Calculated properties

With r²SCAN, we obtain for an As<sub>C</sub> center in hexagonal Si<sub>2</sub>GeC (P6<sub>3</sub>mc, hexagonal) (1 of 8 replaced) a density of electronic states g(E) within roughly 0.4 eV on either side of the Fermi level of 0.136 states/eV per atom.

With LDA, we obtain for Pb2Ge2Se2STe3 (Cm) a density of electronic states g(E) within roughly 0.4 eV on either side of the Fermi level of 0.495 states/eV per atom.

With PBE, we obtain for a Pt<sub>Cu</sub> center in trigonal Cu<sub>2</sub>CaSrSb<sub>2</sub> (P-3m1, trigonal) (1 of 8 replaced) a density of electronic states g(E) within roughly 0.4 eV on either side of the Fermi level of 0.126 states/eV per atom.

Calculations on B substituting for P in Ir2P (Fm-3m) (1 in 8) with PBE (remark: doubtful) yield a density of electronic states g(E) within roughly 0.4 eV on either side of the Fermi level of 0.456 states/eV per atom.

With LDA, we obtain for tetragonal CuS (copper monosulfide) (P4<sub>2</sub>/mmc, tetragonal) a density of electronic states g(E) within roughly 0.4 eV on either side of the Fermi level of 0.372 states/eV per atom.

With r²SCAN, we obtain for Sb substituting for Se (next to 2 Ge and 1 Sn) in SnGeSe4 (P2/m) (1 in 16) a density of electronic states g(E) within roughly 0.4 eV on either side of the Fermi level of 0.290 states/eV per atom.

Calculations on TiS (P-6m2) with vdW-DF-cx yield a density of electronic states g(E) within roughly 0.4 eV on either side of the Fermi level of 0.338 states/eV per atom.

Calculations on a Cd<sub>Li</sub> center (next to 8 Li) in cubic InLi<sub>3</sub> (Fm-3m, cubic) (1 of 24 replaced) with vdW-DF-cx yield a density of electronic states g(E) within roughly 0.4 eV on either side of the Fermi level of 0.372 states/eV per atom.

With GFN1-xTB (tight binding), we obtain for monoclinic ordered Sn<sub>0.1</sub>Ge<sub>0.9</sub> (Cm, monoclinic) a density of electronic states g(E) within roughly 0.4 eV on either side of the Fermi level of 0.078 states/eV per atom.

With r²SCAN, we obtain for a N<sub>C</sub> center in alpha-tantalum hemicarbide (P-3m1, trigonal) (1 of 9 replaced) a density of electronic states g(E) within roughly 0.4 eV on either side of the Fermi level of 0.260 states/eV per atom.

With revPBE, we obtain for rhombohedral NbScCS (R3m, rhombohedral) a density of electronic states g(E) within roughly 0.4 eV on either side of the Fermi level of 0.365 states/eV per atom.

Calculations on tetragonal TaZr<sub>2</sub>C<sub>2</sub>N (I4/mmm, tetragonal) with AM05 yield a density of electronic states g(E) within roughly 0.4 eV on either side of the Fermi level of 0.289 states/eV per atom.

Calculations on a neutral V<sub>N</sub> center (next to 4 Hf, 1 Nb and 1 Ti) in tetragonal NbTiHfN<sub>3</sub> (I4mm, tetragonal) (calculated in a cell of 30 atoms) with WC yield a density of electronic states g(E) within roughly 0.4 eV on either side of the Fermi level of 0.378 states/eV per atom.

Calculations on tetragonal AgAl (P4/mmm, tetragonal) with LDA yield a density of electronic states g(E) within roughly 0.4 eV on either side of the Fermi level of 0.361 states/eV per atom, a ħω_p (directional average) of 8.749 eV, an ω<sub>p</sub> (basal plane) of 8.756 eV, an unscreened plasma frequency along c of 8.734 eV, a ρ<sub>0λ</sub> averaged over transport directions of 7.794 10⁻¹⁶ Ω m² and a basal-plane ρλ of 7.630 10⁻¹⁶ Ω m².

Calculations on a S<sub>Cl</sub> center in a sheet of YCl (yttrium monochloride) (S doping level: 5.56%) with PBE (remark: doubtful) yield a density of electronic states g(E) within roughly 0.4 eV on either side of the Fermi level of 1.083 states/eV per atom.

With r²SCAN+rVV10, we obtain for Cr substituting for Ge in GeSe2 (P-3m1) (1 in 9) (remark: doubtful) a density of electronic states g(E) within roughly 0.4 eV on either side of the Fermi level of 0.296 states/eV per atom and an electron spin polarization in an energy window around E<sub>F</sub> of 0.93 %.

With r²SCAN+rVV10, we obtain for trigonal MoTaSe<sub>3</sub>Te (P3m1, trigonal) (remark: doubtful) a density of electronic states g(E) within roughly 0.4 eV on either side of the Fermi level of 0.406 states/eV per atom.

Calculations on fcc nickel with r²SCAN yield a density of electronic states g(E) within roughly 0.4 eV on either side of the Fermi level of 1.162 states/eV per atom, an electron spin polarization in an energy window around E<sub>F</sub> of -76.61 % and a largest on-site spin moment of 0.818 Bohr magnetons. As measured, it has an ordered moment of 0.6 μB (for Ni, reduced to saturation at 0 K).

With PBEsol, we obtain for tetragonal VTiC<sub>2</sub> (P4/mmm, tetragonal) a density of electronic states g(E) within roughly 0.4 eV on either side of the Fermi level of 0.403 states/eV per atom.

Calculations on cubic RuAl<sub>3</sub>Sc<sub>4</sub> (Im-3m, cubic) with r²SCAN (remark: doubtful) yield a density of electronic states g(E) within roughly 0.4 eV on either side of the Fermi level of 0.415 states/eV per atom.

With PBEsol, we obtain for a Bi<sub>Sb</sub> center (next to 3 Co and 1 Ni) in rhombohedral NiCoMn<sub>2</sub>Sb<sub>2</sub> (R3m, rhombohedral) (1 of 8 replaced) a density of electronic states g(E) within roughly 0.4 eV on either side of the Fermi level of 0.416 states/eV per atom, an electron spin polarization in an energy window around E<sub>F</sub> of 75.53 %, a total magnetization of the cell of 28 Bohr magnetons and a largest on-site spin moment of 3.429 Bohr magnetons.

With PBEsol, we obtain for an Al<sub>Ir</sub> center in monoclinic Na<sub>2</sub>IrO<sub>3</sub> (sodium iridate) (C2/m, monoclinic) (Al doping level: 16.7%) (remark: doubtful) a density of electronic states g(E) within roughly 0.4 eV on either side of the Fermi level of 0.444 states/eV per atom, an electron spin polarization in an energy window around E<sub>F</sub> of -32.09 % and a total magnetization of the cell of 5.236 Bohr magnetons.

With PBEsol, we obtain for orthorhombic YP<sub>2</sub> (Pnma, orthorhombic) a density of electronic states g(E) within roughly 0.4 eV on either side of the Fermi level of 0.449 states/eV per atom.

With PBE, we obtain for trigonal Na<sub>3</sub>As<sub>2</sub>PH<sub>18</sub> (P-3m1, trigonal) a density of electronic states g(E) within roughly 0.4 eV on either side of the Fermi level of 0.046 states/eV per atom and an energy relative to the composition-weighted average of NaPH<sub>6</sub> and NaAsH<sub>6</sub> in their R-3m forms of 1.586 meV atom⁻¹.